We ran DFT (r2SCAN) on BaCuSiSr [R3m] and found that its modulus of rigidity is 11 GPa and its Young's modulus (Y) is 27 GPa.

We ran DFT (r2SCAN) on Be4CdTe5 [I-4] and found that its net magnetization is 0.00 Bohr magnetons per atom.

We ran DFT (r2SCAN) on DyAl2Si2 [P-3m1] and found that its volume is 19.9 Å³/atom. As measured, it has a volume of 19.93 Å³/atom (diffraction).

We ran hybrid DFT (HSE06) on sillenite-type Bi12GeO20 and found that its calculated direct band gap is 3.97 eV.

We ran DFT (r2SCAN) on MgS4Y2 [Pnma] and found that its net magnetization is 0.00 Bohr magnetons per atom.

When Ir3Ru5 [Pmm2] is calculated with DFT (r2SCAN), the calculated density is 16.32 g/cm^3, the signed distance to the hull of all other phases (positive above) is 31 meV per atom, the energy of cohesion is 6.63 eV atom⁻¹ and the N(EF) is 0.80 per eV per atom.

We ran DFT (r2SCAN) on Gd8IrLu7O24 [P-1] and found that its modulus of rigidity is 72 GPa and its Young's modulus (Y) is 189 GPa.

When LaN48Sc15W16 [R3] is calculated with r2SCANh, the net magnetization is 0.00 Bohr magnetons per atom.